Simulation summary

Formula & Symmetry & Method & Calculated band gap [eV] & experiment \\
\hline
hexagonal TiNbAlC & P6$_{3}$mc, No. 186 & r2SCAN meta-GGA & 0.0 & - \\
Ca3In2O6 & Pbam & r2SCAN meta-GGA & 3.0 & - \\
orthorhombic PbBiO$_{2}$Cl & Cmcm, No. 63 & r2SCAN meta-GGA & 2.6 & optical gap = 2.45 eV (at an unstated temperature, by diffuse reflectance, on a powder) \\
K5CoO2Se & P4/mmm & HSE06 hybrid DFT & 2.3 & - \\
orthorhombic BaLu$_{2}$Te$_{4}$ & Pnma, No. 62 & HSE06 hybrid DFT & 1.4 & - \\
hexagonal Zn$_{2}$TiON$_{2}$ & P6$_{3}$mc, No. 186 & HSE06 hybrid DFT & 3.5 & - \\
Sn5SbTe4 & I4/m & r2SCAN+rVV10 & 0.0 & - \\
rubidium fluorosulfite & #11 & HSE06 hybrid DFT & 5.7 & - \\
tetragonal Ga$_{2}$TeS$_{2}$ & I4$_{1}$md, No. 109 & HSE06 hybrid DFT & 3.0 & - \\
Ag2MgGeO4 & I-4 & DD-r2SCANH with spin-orbit coupling & 2.9 & - \\
rhombohedral Ga$_{4}$SnS$_{8}$ & R3m, No. 160 & HSEsol & 1.5 & - \\
α-Sr2V2O7 & P-1 & HSE06 hybrid DFT & 5.0 & band gap = 2.97 eV (powder, UV-visible absorption edge) \\